We ran RPBE on cubic Fe2RuAl intermetallic in F-43m (compare: mixture) and found that its V_RPBE is 13.13 Å³/atom, its energy of formation E_f at the RPBE level is -0.220 eV/atom and its maximum local magnetic moment (RPBE) is 2.69 Bohr magnetons.
When cubic Mg6Ni16P7 (magnesium nickel phosphide) in Fm-3m (compare: mixture) is calculated with RPBE, the V_RPBE is 12.41 Å³/atom and the energy of formation E_f at the RPBE level is -0.483 eV/atom.
We ran RPBE on CuBe2 in Fd-3m (compare: mixture) and found that its V_RPBE is 9.25 Å³/atom and its energy of formation E_f at the RPBE level is -0.136 eV/atom.
We ran RPBE on AcNiSb in P63/mmc (compare: mixture) and found that its V_RPBE is 26.56 Å³/atom and its energy of formation E_f at the RPBE level is -0.807 eV/atom.
When cubic Mo6IrSi (molybdenum iridium silicide) in Pm-3 (compare: mixture) is calculated with RPBE, the V_RPBE is 15.38 Å³/atom and the energy of formation E_f at the RPBE level is -0.212 eV/atom.
We ran RPBE on tetragonal Be2SiS4 in I-42m (compare: mixture) and found that its V_RPBE is 17.88 Å³/atom and its energy of formation E_f at the RPBE level is -0.774 eV/atom.
We ran RPBE on tetragonal Li2NiF4 (lithium nickel fluoride) in I4/mmm (compare: mixture) and found that its V_RPBE is 10.87 Å³/atom, its energy of formation E_f at the RPBE level is -2.313 eV/atom and its maximum local magnetic moment (RPBE) is 1.60 Bohr magnetons.
When L21 MgNi2Sn (compare: unasked) is calculated with RPBE, the V_RPBE is 15.21 Å³/atom and the energy of formation E_f at the RPBE level is -0.242 eV/atom. In experiments on it, the volume is 14.17 Å³/atom (diffraction).